Computed values

Q: What does DFT (PBE) give for Na3AgH4O4 (Cm, No. 8) (remark: doubtful)?
A: The hole mass (harmonic mean over directions) is 2.664 m_e.

Q: What does mBJ give for ScYN2 (P3m1)?
A: The hole mass (harmonic mean over directions) is 0.537 m_e.

Task: estimate the DFT (PBEsol) result for Ca3NF3 (Pm-3m, No. 221).
Answer: hole mass (harmonic mean over directions) 0.638 m_e

Q: What does PBEsol+U give for ordered Ge0.25Si0.75O2 (P2/m, No. 10)?
A: The hole mass (harmonic mean over directions) is 1.242 m_e.

Q: What does DFT (PBE) give for Pb2SnTiO6 (P4mm)?
A: The hole mass (harmonic mean over directions) is 0.702 m_e, the shear modulus (Hill average) is 29.71 GPa, the Young's modulus (Hill average) is 78.17 GPa, the elastic constant C11 is 174.9 GPa and the elastic constant C12 is 92.12 GPa.

Task: estimate the rev-vdW-DF2 result for WMoSe2Te2 (P-6m2, No. 187) (+2.4% biaxial strain in the (0001) plane) (remark: doubtful: the gap is so narrow that the bands may be inverted).
Answer: hole mass (harmonic mean over directions) 0.899 m_e

Q: What does DFT (PBEsol) give for Na3LiZn2S4 (Imm2, No. 44) (at 10 GPa)?
A: The hole mass (harmonic mean over directions) is 0.624 m_e.

Q: What does DFT (PBE) give for SiGeO4 (P21) (+3% biaxial strain in the (001) plane) (remark: doubtful)?
A: The hole mass (harmonic mean over directions) is 2.844 m_e.

Task: estimate the DFT-LDA result for Al2AsPO8 (P222, No. 16) (remark: doubtful).
Answer: hole mass (harmonic mean over directions) 4.445 m_e

Task: estimate the optB88-vdW result for CaPbTe2 (P4/mmm, No. 123) (remark: doubtful).
Answer: hole mass (harmonic mean over directions) 0.149 m_e

Q: What does DFT (PBE) give for GaAlS3 (Cm, No. 8) (remark: doubtful)?
A: The hole mass (harmonic mean over directions) is 1.077 m_e.

Task: estimate the TASK result for 4H-SiC (-1.5% biaxial strain in the (0001) plane).
Answer: hole mass (harmonic mean over directions) 0.728 m_e
As measured, unstrained SiC (4H, P63mc) has a hole mass of 1 m_e (density-of-states).

Q: What does PBEsol+D3 give for Mg5ZnSe6 (Cmmm, No. 65)?
A: The hole mass (harmonic mean over directions) is 0.503 m_e.

Task: estimate the DFT-LDA result for ordered Ge0.5Si0.5C (P-4m2, No. 115) (-2.25% biaxial strain in the (001) plane).
Answer: hole mass (harmonic mean over directions) 0.430 m_e, energy relative to the unstrained cell 15.05 meV/atom and mean in-plane stress, positive in tension -9.931 GPa

Task: estimate the GLLB-SC result for BaSrHf2O6 (P4/mmm) (+2.25% shear strain between [001] and [110]) (remark: doubtful).
Answer: hole mass (harmonic mean over directions) 1.543 m_e

Task: estimate the r2SCAN meta-GGA result for BeCdSi2P4 (I-4, No. 82).
Answer: hole mass (harmonic mean over directions) 0.321 m_e

Q: What does PBEsol+D3(BJ) give for Cs2HgCl4 (P21, No. 4) (remark: doubtful: it relaxed to a cell whose proportions differ from the given one's by over 8%)?
A: The hole mass (harmonic mean over directions) is 0.940 m_e.

Task: estimate the DFT (PBEsol) result for Hf2ZrTiO8 (Cm, No. 8) (at 4 GPa).
Answer: hole mass (harmonic mean over directions) 2.683 m_e

Task: estimate the r2SCAN meta-GGA result for Sn2Ge2SeTe3 (Cm, No. 8) (+1.5% uniaxial strain along [001], other dimensions held).
Answer: hole mass (harmonic mean over directions) 0.307 m_e

Q: What does DFT (PBEsol) give for BaPbZrHfO6 (Pmm2, No. 25)?
A: The hole mass (harmonic mean over directions) is 0.617 m_e.

Q: What does DFT (PBEsol) give for ilmenite-type LiTaO3?
A: The hole mass (harmonic mean over directions) is 1.652 m_e.

Task: estimate the r2SCAN+D3(BJ) result for MgCdPI (P3m1, No. 156) (remark: doubtful).
Answer: hole mass (harmonic mean over directions) 0.186 m_e

Q: What does DFT (PBE) give for Na4ZrCO6 (C2, No. 5) (+1.5% biaxial strain in the (010) plane) (remark: doubtful)?
A: The hole mass (harmonic mean over directions) is 5.715 m_e.

Q: What does r2SCAN meta-GGA give for YSc4InN6 (C2/m, No. 12) (+0.8% biaxial strain in the (001) plane)?
A: The hole mass (harmonic mean over directions) is 0.514 m_e, the energy relative to the unstrained cell is 1.991 meV/atom and the mean in-plane stress, positive in tension is 3.530 GPa.

Q: What does DFT (PBEsol) give for NaBiTi2O6 (I-42m, No. 121) (remark: doubtful)?
A: The hole mass (harmonic mean over directions) is 1.985 m_e.

Task: estimate the r2SCAN meta-GGA result for InGa5N6 (Cm, No. 8) (+2% uniaxial strain along [001]).
Answer: hole mass (harmonic mean over directions) 0.445 m_e, energy relative to the unstrained cell 4.651 meV/atom and uniaxial stress, positive in tension 6.334 GPa

Q: What does DFT-LDA give for Ga3Al3AsP5 (P1, No. 1)?
A: The hole mass (harmonic mean over directions) is 0.244 m_e.

Q: What does LDA+U give for KLaTi2O6 (Fm-3m) (remark: doubtful)?
A: The hole mass (harmonic mean over directions) is 1.185 m_e.

Q: What does DFT-LDA give for Zn3In2Si3N8 (Pm) (-1.5% uniaxial strain along [100], other dimensions held)?
A: The hole mass (harmonic mean over directions) is 0.830 m_e.

Q: What does DFT (PBE) give for an atomically thin sheet of ordered W0.5Mo0.5Te2 (+6% uniaxial strain along a shortest lattice vector, other dimensions held)?
A: The hole mass (harmonic mean over directions) is 0.498 m_e and the uniaxial stress, positive in tension is 4.014 N/m.

Task: estimate the r2SCAN meta-GGA result for Tl3SbS3 (R3m, No. 160) (+6.75% shear strain between [0001] and [1-100]).
Answer: hole mass (harmonic mean over directions) 0.372 m_e
In the lab, unstrained Tl3SbS3 (R3m) shows a hole mass of 0.88 m_e (heavy holes, 10 K, from exciton line shapes in wavelength-modulated reflection).

Q: What does DFT (PBE) give for Al3PAs2 (Imm2, No. 44)?
A: The hole mass (harmonic mean over directions) is 0.267 m_e, the shear modulus (Hill average) is 41.93 GPa, the Young's modulus (Hill average) is 105.4 GPa, the Poisson's ratio (Hill average) is 0.257 and the Vickers hardness (empirical estimate) is 6.332 GPa.